Computed values

| formula | space group | case | method | remark | result | measured |
|---|---|---|---|---|---|---|
| TiMnSb | P4/nmm | +3.38% shear strain between [001] and [100] | PBEsol+DMFT | - | largest long-lived d-shell local moment in the paramagnetic state 0.319 μ_B; highest instantaneous on-site magnetic moment of the d electrons 1.969 μ_B; mass enhancement m*/m 1.377 | - |
| silver aluminum ditelluride | I-42d | under biaxial strain of +3% in the (100) plane | r2SCAN | - | average volume per atom 31.3 Å³/atom | unstrained AgAlTe2 (I-42d): volume = 29.31 Å³/atom (diffraction) |
| Cs3Tl2GaO6 | C2/m | - | PBEsol | - | conduction-band effective mass 0.28 m_e | - |
| In8P3Sb5 | Cm | Cm ordering, 46% unlike pairs | r2SCAN | - | E − E(Cm order, 54% unlike pairs) 15.66 meV/atom | - |
| Ag2ZnGeSe2Te2 | C2 | - | BEEF-vdW | - | average volume per atom 29.4 Å³/atom | - |
| MoNi3Ag4 | R3m | in the CoNi3Ag4 lattice | PBEsol | - | near-Fermi-level density of states (DOS, window half-width ≈ 0.2 eV) 0.930 states/eV per atom; near-E_F spin polarization -28.95 %; max. atomic spin moment m_s 0.511 μ_B | - |
| Sc6FeSe2 | P-62m | - | mBEEF | - | calculated band gap E_g 0.00 eV | - |
| C4S6 | P21/c | under biaxial strain of -1% in the (010) plane | rVV10 | - | calculated band gap E_g 1.55 eV | - |
| Lu2CuO4 | I4/mmm | - | r2SCAN-L | - | average volume per atom 11.9 Å³/atom | - |
| Co4Pt3Mn2 | C2/m | under biaxial strain of -3.6% in the (001) plane | PBEsol | - | average volume per atom 12.0 Å³/atom | - |
| Sc3Ga2Al3As8 | Cmm2 | - | PET-OMAD-S (machine-learned potential) | - | isotropic shear modulus μ (Hill approximation) 12.69 GPa; aggregate Young's modulus Y (VRH) 35.68 GPa; ν_VRH 0.406; longitudinal wave speed c_L in a polycrystal 4.458 km s⁻¹; transverse acoustic velocity v_T in polycrystalline form 1.776 km s⁻¹; Θ_D (elastic) 205.9 K | - |
| SeS | P1 | - | r2SCAN+D3(BJ) | doubtful: it relaxed to a cell whose proportions differ from the given one's by over 8% | conduction-band effective mass 0.94 m_e | - |
| Cr3Pd | Pm-3n | - | SevenNet-0 (machine-learned potential) | - | formation energy per atom 0.14 eV atom⁻¹ | - |
| RbSeO4F | P-1 | - | HSE06 | - | calculated band gap E_g 5.28 eV | - |
| Nb2Co2GeSi | Pmc21 | under 4 GPa | r2SCAN | - | maximum first-shell bond length around niobium 2.927 Å; relative volume change -1.689 % | - |
| RuPdPt6Ge4 | Pm | - | SevenNet-0 (machine-learned potential) | - | bulk modulus K 163 GPa | - |
| Sr3SiSe | Imma | - | PBE0 | - | average volume per atom 36.9 Å³/atom | - |
| Mn3PtPdNi7 | Pmmm | at 6 GPa | PBEsol | - | maximum first-shell bond length around palladium 2.626 Å; relative volume change -2.687 % | - |
| RbAg3S2 | C2/m | - | AM05 | - | conduction-band effective mass 0.17 m_e | - |
| WMoRuIr5 | Pmm2 | - | mBEEF | - | calculated band gap E_g 0.00 eV | - |
| In2Al5P5Sb2 | R3m | - | r2SCAN | - | average volume per atom 24.4 Å³/atom | - |
| C10H8N2 | P21/c | at 1.5 GPa | r2SCAN+rVV10 | - | conduction-band effective mass 3.36 m_e | - |
| Ti2FeNi9 | P4/mmm | - | SOGGA | - | near-Fermi-level density of states (DOS, window half-width ≈ 0.4 eV) 0.608 states/eV per atom; near-E_F spin polarization -22.83 %; max. atomic spin moment m_s 3.009 μ_B | - |
| Ba2GaNbO6 | Fm-3m | - | PBEsol | doubtful | conduction-band effective mass 1.58 m_e | - |